DFT results

Task: estimate the r²SCAN result for a (110)-cut slab of CoMo₄Ta₅ (about 9 Å thick, with Ru for the outermost Co).
Answer: magnetic moment per atom 0.1 μ_B/atom

Task: estimate the r²SCAN+rVV10 result for a sheet of CoC4N2H4Cl2 (space group Cmmm) (1 layer).
Answer: magnetic moment per atom 0.2 μ_B/atom

Q: What does PBEsol give for the (112̄0) facet of rhombohedral AlCoCu₅ (space group No. 160) (5.1 Å film)?
A: The magnetic moment per atom is 0.3 μ_B/atom.

Q: What does LDA give for orthorhombic Mn₂Pt₃Ti (space group No. 65) (remark: not the ground state)?
A: The magnetic moment per atom is 1.1 μ_B/atom.

Q: What does HSE06 give for a (110)-cut slab of Br₆Cs₂NaTi (about 8 Å thick)?
A: The magnetic moment per atom is 0.1 μ_B/atom.

Task: estimate the WC result for tetragonal CoIn₄NiSc₆ (space group No. 139) (remark: doubtful: a missing or small moment may come from starting with too little spin, or none).
Answer: magnetic moment per atom 0.0 μ_B/atom

Q: What does HSE12 give for a two-dimensional structure of orthorhombic CuGeO₃ (2 layers) (remark: not the ground state)?
A: The magnetic moment per atom is 0.2 μ_B/atom.

Task: estimate the PBEsol result for cubic Fe₃Mn₅Nb₈ (space group No. 221).
Answer: magnetic moment per atom 0.2 μ_B/atom

Task: estimate the HSE06 result for the (10-10) surface of Co5Al (space group P-62m) (7.4 Å film) (remark: doubtful: the cells may be in different spin or electronic states, so their differences needn't come from the stated change).
Answer: magnetic moment per atom 1.6 μ_B/atom

Task: estimate the PBEsol+SOC result for tetragonal CoNiTa (space group No. 107).
Answer: magnetic moment per atom 0.1 μ_B/atom

Task: estimate the HSE06 result for hexagonal CrIr₆Mn (space group No. 187).
Answer: magnetic moment per atom 0.5 μ_B/atom

Q: What does PBEsol give for the (112̄0) facet of trigonal AgAu₂CoIn (space group No. 156) (4.3 Å film)?
A: The magnetic moment per atom is 0.3 μ_B/atom.

Task: estimate the LDA+U result for the (0 0 1) facet of monoclinic CoI₂O₆ (space group No. 4) (9.3 Å film).
Answer: magnetic moment per atom 0.3 μ_B/atom

Task: estimate the AM05 result for tetragonal Br₂Cl₄CsRbRu (space group No. 119).
Answer: magnetic moment per atom 0.2 μ_B/atom

Q: What does r²SCAN give for the (0 1 0) facet of monoclinic La₂MnNiO₆ (8.1 Å film)?
A: The magnetic moment per atom is 0.5 μ_B/atom.

Q: What does GAM give for orthorhombic In₂MnO₈Te (space group No. 65)?
A: The magnetic moment per atom is 0.2 μ_B/atom.

Q: What does vdW-DF2 give for the (10-10) surface of Pd5Ni (space group R32) (5.4 Å film)?
A: The magnetic moment per atom is 0.5 μ_B/atom.

Q: What does BEEF-vdW give for Co5Ni4Cu3 (space group Cm)?
A: The magnetic moment per atom is 0.9 μ_B/atom.

Task: estimate the PBEsol result for the (112̄0) facet of trigonal Co₄CuNi (space group No. 156) (3.7 Å film).
Answer: magnetic moment per atom 1.3 μ_B/atom

Task: estimate the PBEsol result for orthorhombic CoRh₂Ru₂ (space group No. 71).
Answer: magnetic moment per atom 0.2 μ_B/atom

Task: estimate the r²SCAN result for trigonal F₆Mn₂Sn (space group No. 162).
Answer: magnetic moment per atom 1.1 μ_B/atom

Q: What does SOGGA give for the (1 0 1) facet of tetragonal Au₂Ti (space group No. 139) (15.8 Å film)?
A: The magnetic moment per atom is 0.1 μ_B/atom.

Q: What does HSE06 give for the (10-10) surface of Y2Co3Ge (space group P63/mmc) (9.0 Å film)?
A: The magnetic moment per atom is 0.7 μ_B/atom.

Q: What does HSE12 give for M-type GdTaO4 (space group C2/c)?
A: The magnetic moment per atom is 1.2 μ_B/atom.
As measured, it has a saturation moment per atom of 1.147 μB (powder, saturating magnetisation at 2 K and 9 T).

Q: What does HISS give for the (1 0 0) facet of tetragonal CaFeMnSi₂ (space group No. 119) (5.8 Å film)?
A: The magnetic moment per atom is 1.2 μ_B/atom.

Task: estimate the MS-PBEl result for orthorhombic Al₃Fe₂Ni₃ (space group No. 38).
Answer: magnetic moment per atom 0.6 μ_B/atom

Q: What does r²SCAN give for monoclinic AgAuCu₃Dy (space group No. 8)?
A: The magnetic moment per atom is 0.8 μ_B/atom.

Task: estimate the PBEsol result for CoPt2O6 (space group P-31m).
Answer: magnetic moment per atom 0.4 μ_B/atom

Task: estimate the HSE06 result for the (1 0 0) facet of tetragonal Co₃Ta (space group No. 139) (5.4 Å film).
Answer: magnetic moment per atom 1.2 μ_B/atom

Task: estimate the HSE12s result for the (100) surface of FeIr2 (space group C2/m) (9.3 Å film) (remark: not the ground state).
Answer: magnetic moment per atom 1.5 μ_B/atom

Q: What does rMS-RPBEl give for the (1 0 0) facet of tetragonal FeOPdTe (space group No. 129) (5.8 Å film)?
A: The magnetic moment per atom is 0.8 μ_B/atom.

Q: What does HSE06 give for tetragonal BCo₂Ni (space group No. 82)?
A: The magnetic moment per atom is 1.0 μ_B/atom.